r²SCAN gives WAu19Sn4 [R3] an a-axis lattice constant of 10.34 Å and a unit-cell parameter c of 14.36 Å. Measurements on CuCNS (Pbca) find a volume of 16.53 Å³/atom (diffraction). PET-OMAD-S (machine-learned potential) gives CuCNS [Cmc21] a volume per atom of 16.6 Å³ per atom.